Calculated properties

HSE predicts that Ta2HfSiC4 (P3m1) has a density of states within about 0.2 eV of the Fermi level of 0.273 states/eV per atom, a shear modulus (Hill average) of 70.17 GPa, a Young's modulus (Hill average) of 189.0 GPa, an elastic constant C11 of 333.3 GPa, an elastic constant C12 of 132.2 GPa and an elastic constant C13 of 134.1 GPa.

rVV10 predicts that TaVCSe2 (P3m1) (+1.5% biaxial strain in the (11-20) plane, other dimensions held) has a calculated band gap of 0.00 eV.

GGA-PBEsol predicts that GaPdTe4 (P-1) has a lattice constant a of 4.078 Å, a lattice constant b of 6.596 Å, a lattice constant c of 6.622 Å, a density of 7.647 g/cm³, a mean distance to the nearest neighbour of 2.715 Å and a mean distance from Ga to its 6 nearest neighbours of 2.802 Å.

WC predicts that Co3Mn (Pm-3m) has a magnetic moment of 1.63 μB per atom. Experiment gives Co0.75Mn0.25 (alloy, Fm-3m) a saturation moment per atom of 0.5 μB (magnetisation).

r²SCAN predicts that Au2MgGeO4 (I-4) (on the lattice of MgAg2GeO4) has a lowest optical phonon at the zone centre (negative if imaginary) of -131.7 cm⁻¹.

GGA-PBEsol predicts that MgLa4Cu (P4/mmm) has a lowest optical phonon at the zone centre (negative if imaginary) of 41.13 cm⁻¹.

r²SCAN gives BaSrZnP2 (Cmc21) a lowest optical phonon at the zone centre (negative if imaginary) of 61.82 cm⁻¹, a mean lattice thermal conductivity at 300 K of 1.328 W/(m K) and a mean lattice thermal conductivity at 300 K with a single isotope of each element of 1.333 W/(m K).

HLE17 predicts that Hg4Mg2Te3Se3 (P1) has a hole mass (harmonic mean over directions) of 0.233 m_e.

PET-MAD-S 1.6+D3(BJ) (machine-learned potential) predicts that BiScSb2Se2Te4 (Pm) (+1.5% biaxial strain in the (010) plane, other dimensions held) has an energy relative to the unstrained cell of 2.481 meV/atom and a mean in-plane stress, positive in tension of 0.795 GPa.

HSE06+D3 predicts that Ca2AsPS6 (R3) has a lowest optical phonon at the zone centre (negative if imaginary) of 37.10 cm⁻¹.

r2SCAN+rVV10 gives Cu2CaSiAs (I4mm) a calculated band gap of 0.00 eV.

GGA-PBEsol predicts that Na3InI2Cl4 (P-1) (+3% biaxial strain in the (001) plane, other dimensions held) (remark: without LO-TO splitting) has a highest zone-center phonon of 215 cm⁻¹.

Stillinger-Weber (force field) gives Hg2ZnCdSTe3 (Amm2) (-2.4% biaxial strain in the (001) plane) (remark: without LO-TO splitting) a highest zone-center phonon of 347 cm⁻¹.

r²SCAN predicts that CuTi2ZrO (I4/mcm) has a phonon-limited resistivity at 300 K of 90.5 μΩ cm.

LDA predicts that ZnRh2Co (Cmmm) (on the lattice of IrRh2Zn) has a density of states within about 0.2 eV of the Fermi level of 1.481 states/eV per atom, a mean Fermi velocity of 2.629 10⁵ m/s, a spin polarisation near the Fermi level of -23.99 % and a largest spin moment on one atom of 1.271 μB.

r²SCAN predicts that GaCo4Lu (F-43m) has a lattice constant a of 6.871 Å, a density of 9.836 g/cm³ and a mean distance to the nearest neighbour of 2.568 Å.

rev-vdW-DF2 predicts that Ag2GeTe2S (Cmc2_1) (at 3 GPa) has a calculated band gap of 0.00 eV.

HSE predicts that Cu2LaSi3 (P6/mmm) has a lowest optical phonon at the zone centre (negative if imaginary) of 103.3 cm⁻¹.

rVV10 predicts that Sn3Ge8Pb (P3m1) (-1.5% biaxial strain in the (11-20) plane) has an energy relative to the unstrained cell of 3.483 meV/atom and a mean in-plane stress, positive in tension of -1.233 GPa.

r²SCAN gives Sc2LaNC2 (P-3m1) (remark: without LO-TO splitting) a highest zone-center phonon of 505 cm⁻¹.

LDA+U gives NbNaOCl4 (C2) a calculated band gap of 2.17 eV.

WC gives CaZnGe (F-43m) (on the lattice of CaZnSn) a density of states within about 0.2 eV of the Fermi level of 0.114 states/eV per atom.

LDA predicts that HgYCsBr6 (P312) (at 1 GPa) has a calculated smallest direct gap of 1.852 eV.

r²SCAN predicts that CuCoP (P4/nmm) has a density of states within about 0.2 eV of the Fermi level of 0.595 states/eV per atom, a spin polarisation near the Fermi level of 34.48 % and a largest spin moment on one atom of 0.440 μB.

LDA predicts that Ba2NF (R-3m) (at 2 GPa) has a volume of 20.9 Å³ per atom.

PET-OMat-S (machine-learned potential) gives ZrY2P3 (I4/mmm) a volume of 21.1 Å³ per atom.

HSE predicts that LaAlGe (I41md) (on the lattice of LaNiGe) has a calculated band gap of 0.00 eV. In experiments on unstrained LaAlGe (I41md), the band gap is 0 eV (a metal, no gap).

rVV10 predicts that YCuTe2 (R3m) has a calculated smallest direct gap of 0.372 eV.

rVV10 predicts that Zr6SeS3 (Amm2) has a transverse speed of sound in a polycrystal of 3.029 km/s and an elastic Debye temperature of 364.4 K.

r²SCAN predicts that platinum (+3% uniaxial strain along [111], other dimensions held) has a resistivity from phonons at 300 K (in the basal plane) of 12.12 μΩ cm, a resistivity from phonons at 300 K (along c) of 15.11 μΩ cm, an electron-phonon coupling constant λ of 0.855 and an electrons' mean free path at 300 K of 4.205 nm. Measurements on unstrained Pt (Fm-3m) find a resistivity of 9.81 μΩ cm (bulk) and an electron–phonon coupling constant of 0.6 (empirical, from tunnelling, Tc and specific heat). Measurements on unstrained Pt (fcc, Fm-3m) find a resistivity of 9.8 μΩ cm (273 K).

LC-ωPBE predicts that Al4PAs3 (R3m) has a calculated smallest direct gap of 7.914 eV.

r²SCAN predicts that ZnNb2Ta3 (P4/mmm) has a calculated band gap of 0.00 eV.